Within GFN1-xTB (tight binding), trigonal SnGe3 [#156] is found to have an average volume per atom of 26.2 Å³ per atom.

Within PBEsol, rock-salt ScSb [#225] is found to have an average volume per atom of 24.6 Å³ per atom. In experiments on it, the volume is 25.05 Å³/atom (diffraction).

Au [Fm-3m] was studied in PET-OMat-S (machine-learned potential), where its speed of sound (longitudinal, polycrystalline) equals 2.722 km/s, its transverse wave speed cT in a polycrystalline solid equals 0.389 km/s and its Debye characteristic temperature from elastic data equals 50.63 K. When it is measured, the longitudinal speed of sound is 3240 m/s, or 3.24 km/s (293 K, hard drawn), the transverse speed of sound is 1.2 km/s (polycrystal, 295 K) and the Debye temperature is 170 K (fcc).

Within PBE, rhombohedral Ga3AlP4 [#160] (-1.2% biaxial strain in the (0001) plane) is found to have a lattice strain Δd/d0 of the (0001) planes of 0.536 %.

monoclinic Si4GeSn3 [#3] (+1% uniaxial strain along [010]) was studied in vdW-DF, where its average DOS within approximately ±0.2 eV of the Fermi level equals 0.021 states/eV per atom.

tetragonal BiYO2Te [#107] (+2.4% uniaxial strain along [100]) was studied in PET-OMat-S+D3(BJ) (machine-learned potential), where its average volume per atom equals 19.6 Å³ per atom.

monoclinic Cu3In2AlO6 [#12] (+3% biaxial strain in the (001) plane, other dimensions held) was studied in PBE (remark: doubtful: the gap is so narrow that the bands may be inverted), where its average electron effective mass equals 0.48 m_0.

orthorhombic ZnGa2S2Se2 [#35] was studied in SevenNet-0+D3(BJ) (machine-learned potential) (remark: without LO-TO splitting), where its highest-frequency Γ mode without LO–TO splitting equals 302 cm-1.

GaAlNAs [P3m1] (+1.6% biaxial strain in the (0001) plane, other dimensions held) was studied in PET-MAD-S 1.6 (machine-learned potential), where its strain energy Es equals 5.623 meV per atom and its mean in-plane normal stress in the tension-positive convention equals 3.378 GPa.

monoclinic Ge7Si [#12] (+1% biaxial strain in the (001) plane) was studied in optB86b-vdW (remark: doubtful: the gap is so narrow that the bands may be crossed or inverted), where its computed Eg^dir equals 0.063 eV.

ZrHf3O8 [C2/m] (at 6 GPa) was studied in LDA, where its harmonic mean of the directional hole effective masses equals 1.855 m_0.

Within PBEsol, BaCaNb2O6 [P4/mmm] is found to have an average volume per atom of 13.1 Å³ per atom.